{"compound": "tetragonal BC5Lu4", "space_group": "P4/mmm", "method": "DFT (r2SCAN)", "cell volume per atom [Å³/atom]": 13}
{"compound": "monoclinic lithium potassium molybdate", "space_group": "Cc", "method": "an optimally tuned hybrid with spin-orbit coupling", "computed bandgap energy [eV]": 7.8}
{"compound": "rhombohedral Cl7MnNaTi", "space_group": "R3", "method": "DFT (PBE)", "heat of formation [eV atom⁻¹]": -1.5}
{"compound": "orthorhombic LuPaRh2", "space_group": "Amm2", "method": "DFT (r2SCAN)", "ρ [g/cc]": 12.61, "cohesive energy of the solid [eV atom⁻¹]": 6.30, "total density of states (TDOS) at EF [per eV per atom]": 0.771}
{"compound": "CuPtTe2Cl", "space_group": "P3m1", "method": "r2SCAN+rVV10", "ρ [g/cc]": 7.55, "decomposition energy (negative if stable) [meV/atom]": 8, "cohesive energy of the solid [eV atom⁻¹]": 3.82}
{"compound": "rhombohedral C2EuO6Sr", "space_group": "R-3", "method": "r2SCAN+rVV10", "cell volume per atom [Å³/atom]": 14}
{"compound": "cubic F6HgRb2Zn", "space_group": "Fm-3m", "method": "DFT (r2SCAN)", "heat of formation [eV atom⁻¹]": -2.5}
{"compound": "cubic Cs2F6KMo", "space_group": "Fm-3m", "method": "DFT (PBE)", "heat of formation [eV atom⁻¹]": -2.6}
{"compound": "rhombohedral CoFe3LuSc", "space_group": "R-3m", "method": "DFT (r2SCAN)", "magnetization M [Bohr magnetons per atom]": 1.1}
{"compound": "Hg9O6Br2", "space_group": "P-1", "method": "hybrid DFT (HSE06)", "computed lowest direct bandgap [eV]": 2.16}
{"compound": "orthorhombic Au2S4SnTl2", "space_group": "Ibam", "method": "r2SCAN+rVV10", "ρ [g/cc]": 7.70, "cohesive energy of the solid [eV atom⁻¹]": 3.45}
{"compound": "tetragonal Be4Cu7Zn3", "space_group": "P4/mmm", "method": "DFT (r2SCAN)", "cell volume per atom [Å³/atom]": 11}
{"compound": "Rb3LuV2O8", "space_group": "P-3m1", "method": "r2SCAN+rVV10", "ρ [g/cc]": 4.68, "decomposition energy (negative if stable) [meV/atom]": -36, "cohesive energy of the solid [eV atom⁻¹]": 5.67}
{"compound": "tetragonal lithium zinc iodide", "space_group": "I-4", "method": "DFT (r2SCAN)", "electronic part of the relative permittivity at the r²SCAN level": 3.45}
{"compound": "cubic Mg3NNi", "space_group": "Pm-3m", "method": "DFT (r2SCAN)", "heat of formation [eV atom⁻¹]": -0.2}
{"compound": "LiAlSi", "space_group": "F-43m", "method": "DFT (r2SCAN)", "cell volume per atom [Å³/atom]": 17, "measured": "volume = 17.38 Å³/atom (diffraction)"}